Simulation summary

When CH4N2O (Pnma) is calculated with HSE06+D3 (remark: doubtful: two programs disagree under rVV10), the average volume per atom is 8.2 Å³/atom. When TiKCs₂F₆ (#225) (-1.5% biaxial strain parallel to (111)) is calculated with PET-OMat-S (machine-learned potential), the average volume per atom is 19.5 Å³/atom. Experimentally, unstrained TiKCs2F6 (Fm-3m) has a volume of 18.93 Å³/atom (diffraction). When CuInI4 (C2/m) (at 2 GPa) is calculated with LDA, the average volume per atom is 29.5 Å³/atom. We ran r2SCAN-L on SnInMgSb (#99) (ε_[001] = +0.75%, uniaxial) and found that its average volume per atom is 26.3 Å³/atom. When Rh₅NiMo₄Mg₂ (#139) (+1% biaxial strain parallel to (001)) is calculated with r2SCAN, the average volume per atom is 14.5 Å³/atom. When ordered BaN₃I₀.₅Br₀.₅ (#6) is calculated with r2SCAN, the average volume per atom is 21.9 Å³/atom. We ran HSE06 on SnNb₂Pb₃O₉ (#164) and found that its average volume per atom is 13.4 Å³/atom. We ran r2SCAN on Ag₄Co₂Ni₅ (#8) and found that its average volume per atom is 13.2 Å³/atom. We ran LDA on GeIn₄STe₆ (#164) and found that its average volume per atom is 27.8 Å³/atom. When ordered BaAu₃Si₀.₅Ge₀.₅ (#99) (at 2 GPa) is calculated with r2SCAN, the average volume per atom is 22.6 Å³/atom. When RbLiTiF6 (P312) is calculated with PBEsol, the average volume per atom is 15.8 Å³/atom. We ran MACE-MPA-0 (machine-learned potential) on Fe₆Si (#166) and found that its average volume per atom is 11.5 Å³/atom. When In3GaPAs3 (Cm) (+2% biaxial strain in the (001) plane) is calculated with PBEsol, the average volume per atom is 26.6 Å³/atom. We ran PBEsol on IrLa₂ (#166) and found that its average volume per atom is 30.1 Å³/atom. When PtIr₇ (#42) (ε_[001] = -3%, uniaxial) is calculated with r2SCAN, the average volume per atom is 14.3 Å³/atom. When laitakarite (Bi₄Se₃) (-2% biaxial strain parallel to (10-10)) is calculated with HSE06+D3(BJ), the average volume per atom is 28.1 Å³/atom. Measurements on unstrained Bi4Se3 (R-3m) find a volume of 30.08 Å³/atom (diffraction). When TiSnS2Se2 (Cm) (-2.4% uniaxial strain along [010]) is calculated with rVV10, the average volume per atom is 23.6 Å³/atom. We ran HSE06 on Al₃In₄P₅As₂ (#160) (ε_[11-20] = +2%, uniaxial) and found that its average volume per atom is 24.3 Å³/atom. We ran MACE-MPA-0+D3(BJ) (machine-learned potential) on Ca3SiO (Imma) (+2% uniaxial strain along [100]) and found that its average volume per atom is 21.0 Å³/atom. Measurements on unstrained Ca3SiO (Pnma) find a volume of 20.98 Å³/atom (diffraction). We ran optB88-vdW on CdNa₄As₂ (#166) (+1.2% biaxial strain parallel to (0001)) and found that its average volume per atom is 28.9 Å³/atom. When Zn₂CaO₃ (#71) is calculated with MACE-MPA-0 (machine-learned potential), the average volume per atom is 12.0 Å³/atom. We ran PET-OMAD-S (machine-learned potential) on WMo2 (P-1) (at 5 GPa) and found that its average volume per atom is 15.2 Å³/atom. We ran HSE06+D3 on Au₂SrF₁₂ (#115) and found that its average volume per atom is 16.9 Å³/atom. We ran r2SCAN+rVV10 on Mo3VTe8 (Pmm2) and found that its average volume per atom is 25.7 Å³/atom. We ran r2SCAN on Zn₂Ni₄TiGe (#123) (ordering with P4/mmm symmetry, 67% of pairs unlike) and found that its average volume per atom is 12.1 Å³/atom. When Pd₈Os (#139) is calculated with LDA (remark: doubtful), the average volume per atom is 14.1 Å³/atom. We ran PET-MAD-S 1.6 (machine-learned potential) on Mg2Ge2P3As (C2) and found that its average volume per atom is 22.8 Å³/atom. We ran r2SCAN+rVV10 on GeBr2 (P-3m1) and found that its average volume per atom is 29.0 Å³/atom. In the lab, GeBr2 (P21/c) shows a volume of 30.49 Å³/atom (diffraction). When ordered PbHgS₁.₅Te₀.₅ (#47) is calculated with r2SCAN, the average volume per atom is 25.7 Å³/atom. When AuIr₂Lu₂YMg₃ (#38) is calculated with r2SCAN, the average volume per atom is 20.4 Å³/atom. When ordered Cs₀.₅K₂.₅P (#156) is calculated with SCAN+rVV10, the average volume per atom is 35.9 Å³/atom. When A15 V3Au (Pm-3n) (+1% uniaxial strain along [001]) is calculated with PBEsol, the average volume per atom is 14.0 Å³/atom. When unstrained V3Au (Pm-3m) is measured, the volume is 15.57 Å³/atom (diffraction).